Simulation summary

PBE gives Li2TiO3 in C2/m (C2/m order with 50% unlike pairs) a cell volume per atom of 9.0 Å³ per atom. In the lab, Li2TiO3 (C2/c) shows a volume of 8.86 Å³/atom (diffraction).

PBE predicts that MgReSe6Sr2 in Fm-3m has a cell volume per atom of 26.0 Å³ per atom.